Simulation summary

1. tetragonal Cu₄Si (space group I4/m), +1.5% uniaxial strain along [001]: r²SCAN volume per atom 12 Å³ per atom
2. tetragonal AgAlO₄Zn₂ (space group I4̄2m): LDA (remark: doubtful: the gap is so narrow that the bands may be inverted) harmonic average of the effective mass of holes over crystal directions 2.322 m_e
3. tetragonal CdLi₂O₄Ti (space group I4̄): PBEsol electron effective mass 0.65 m_e
4. monoclinic Fe₅Ga (space group C2/m): r²SCAN magnetic moment 2.1 μB/atom
5. rhombohedral Hg₂Se₅Zn₃ (space group R3m): GW (G0W0 from r²SCAN) calculated Eg (direct) 0.587 eV
6. tetragonal PSrZn₂ (space group I4̄m2): r²SCAN formation energy -0.5 eV per atom
7. tetragonal CdGa₂Zr (space group P4/mmm): SevenNet-l3i5 (machine-learned potential) bulk modulus B 93 GPa
8. Cu4Zn2Ge2Se5S3 (space group P1): PBEsol formation energy -0.4 eV per atom
9. anatase-type O₂Zr (space group I4₁/amd), at 12 GPa: PBEsol lowest ω_opt(Γ) (< 0 if imaginary) 76.94 cm⁻¹
10. In3Al2P4As (space group Imm2): PBEsol formation energy -0.3 eV per atom
11. tetragonal NiTa₂ (space group P4/nmm): PBEsol lowest ω_opt(Γ) (< 0 if imaginary) 78.31 cm⁻¹
12. trigonal Ge₂SbScSe₅ (space group P3m1): rVV10 (remark: without LO-TO splitting) highest Γ-point phonon frequency 258 cm⁻¹
13. GaSb, +6.75% shear strain between [110] and [001]: r²SCAN (remark: without LO-TO splitting) highest Γ-point phonon frequency 228 cm⁻¹ [observed: GaSb (F-43m): highest zone-centre phonon = 226 cm⁻¹ (by Raman scattering, on a bulk sample)]
14. orthorhombic Ge₂Si₃ (space group Imma): PET-OMAD-S (machine-learned potential) (remark: without LO-TO splitting) highest Γ-point phonon frequency 477 cm⁻¹
15. trigonal H₆NaRb₂Rh (space group P3̄m1): BLYP calculated band-gap energy 2.9 eV
16. trigonal HfS₂Se₂Sn (space group P3̄m1), -0.5% biaxial strain in the (0001) plane: PET-MAD-S 1.6+D3(BJ) (machine-learned potential) strain energy Es 0.561 meV per atom, average in-plane normal stress (+ tensile, − compressive) -0.770 GPa
17. BiTaO4 (space group Cmc21): PBEsol volume per atom 14 Å³ per atom [observed: BiTaO4 (Pnna): volume = 13.72 Å³/atom (diffraction)]
18. rhombohedral Ag₅Sn (space group R32): r²SCAN-L formation energy 0.0 eV per atom
19. tetragonal Ir₂Nb₅Ta (space group P4̄m2): TM formation energy -0.4 eV per atom
20. Mg4ZnO5 (space group R-3m), at 3 GPa: PBEsol calculated band-gap energy 3.5 eV
21. hexagonal AuNiO₂ (space group P6₃/mmc), on the lattice of AuRhO2: r²SCAN (remark: without LO-TO splitting) highest Γ-point phonon frequency 534 cm⁻¹
22. Sr2Mg2SiGe (space group P4mm), -0.75% uniaxial strain along [110]: HSE06 volume per atom 26 Å³ per atom
23. Cd2PCl2 (space group C2/m): MS0 volume per atom 25 Å³ per atom [observed: Cd2PCl2 (P21/c): volume = 23.90 Å³/atom (diffraction)]
24. orthorhombic LaNiPt (space group Imma): HSE06 (remark: doubtful: it includes the strain energy of another functional's geometry) formation energy -0.8 eV per atom